formula; symmetry; case; measured; functional; remark; result
(100) Rh5Ge2Si surface; Pbam; 13.4 Å thick layer; -; HISS; -; calculated energy gap 0.00 eV
strontium palladium silicide (SrPd4Si2); P4_2/mnm; (001) face, 3.8 Å thick layer; -; PBEsol; -; E_vac − EF 3.80 eV
AcYTl2Se4; P2/m; Hg substituting for Tl (site 1 of 2), 1 in 8; -; MVS; doubtful; net spin magnetization integrated over the cell 0.988 μB
(100) nickel(II) telluride surface; I4/m; 13.6 Å thick layer; -; r²SCAN; -; electronic density of states near the Fermi level (within about 0.2 eV) 0.505 states/eV per atom
Ti2Pd2In intermetallic; P4/mbm; (100) face, 3.7 Å thick layer; -; r²SCAN; -; electronic density of states near the Fermi level (within about 0.2 eV) 1.342 states/eV per atom
Mo3IrPt2 intermetallic; P2/m; (100) face, 9.7 Å thick layer; -; v2-sregTM; -; electronic density of states near the Fermi level (within about 0.2 eV) 0.807 states/eV per atom
(101) silver aluminum selenide surface; P4_2/m; 8.6 Å thick layer; bulk AgAlSe2 (I-42d): band gap 2.7 eV (powder, diffuse reflectance); r²SCAN; -; calculated energy gap 2.73 eV
beryllium zinc telluride (BeZnTe2); Pmn2_1; -; -; DD-r2SCANH; -; "calculated largest gap near EF 2.961 eV; calculated energy of the lowest unoccupied state relative to the highest occupied state 2.961 eV"
strontium sulfide (SrS6); C2/c; -; -; PBEsol; -; "direction-averaged hole mass mh (harmonic mean) 0.690 m_e; isotropic shear modulus μ (Hill approximation) 9.52 GPa; modulus of elasticity (Hill average) 23.49 GPa; highest Gamma-point phonon wavenumber of the calculated cell 459.4 cm^-1; Poisson's ratio (Voigt–Reuss–Hill average) 0.234; longitudinal wave speed cL in a polycrystal 3.191 km s⁻¹"
(11-20) InCdSbSe surface; R3m; 11.2 Å thick layer; -; PBEsol; -; VBM depth below vacuum 4.97 eV
(11-20) Pb3Mg2S3Se2 surface; R3m; 4.0 Å thick layer; -; MS2; -; calculated minimum direct band gap 2.588 eV
palladium tin telluride (PdSnTe4); P2/m; neutral Sn antisite on the Te site (7-fold site), simulation box of 24 atoms; -; PBEsol; -; electronic density of states near the Fermi level (within about 0.4 eV) 0.437 states/eV per atom
Mo7Ag intermetallic; P4/mmm; neutral C interstitial defect, simulation box of 32 atoms; -; HSE06; -; electronic density of states near the Fermi level (within about 0.4 eV) 0.591 states/eV per atom
palladinite (palladium oxide); -; neutral Li interstitial defect, oxygen-rich, 32 atoms/cell; -; r²SCAN; -; E_f -0.65 eV
scandium tungsten nitride (ScWN3); P2_1/m; (010) face, 5.2 Å thick layer; -; r²SCAN; -; VBM depth below vacuum 4.37 eV
L12 PtFe3; Pm-3m; Ir at the Pt position, substituted fraction x = 1/8; -; r²SCAN; -; "electronic density of states near the Fermi level (within about 0.4 eV) 0.848 states/eV per atom; spin polarization ratio near the Fermi energy -74.23 %; net spin magnetization integrated over the cell 75.18 μB; maximum spin magnetic moment on a single atom 3.110 μB"
W3Mo2 intermetallic; Fmmm; (010) face, 8.9 Å thick layer; -; r²SCAN; doubtful; electronic density of states near the Fermi level (within about 0.2 eV) 0.775 states/eV per atom
VRh5 intermetallic; Cmmm; (010) face, 16.9 Å thick layer; -; r2SCAN+SOC; -; electronic density of states near the Fermi level (within about 0.2 eV) 0.884 states/eV per atom
indium gallium nitride (In3GaN4); R-3m; neutral N vacancy defect (next to 3 Ga and 3 In), 32-atom supercell, referenced to the pure elements; -; MACE-MPA-0 (machine-learned potential); -; E_f 1.11 eV
Hf2VTe6; C2/m; sheet, 1 layer; -; r²SCAN; -; E_vac − EF 5.31 eV
hP12-tungsten diboride; -; Mn at the W position, substituted fraction x = 1/16; -; PBEsol; -; electronic density of states near the Fermi level (within about 0.4 eV) 0.279 states/eV per atom
Nb2MoCN2; P3m1; neutral Mo vacancy, 24-atom cell, from the pure elements; -; HSE06; doubtful: it includes the strain energy of another functional's geometry; E_f 6.29 eV
(100) Pb2OF2 surface; P4_2/nmc; 12.3 Å thick layer; -; PBEsol; -; calculated energy gap 3.15 eV
Mo2SSeTe2; Cm; sheet, 1 layer; -; r²SCAN; doubtful; electron affinity 3.84 eV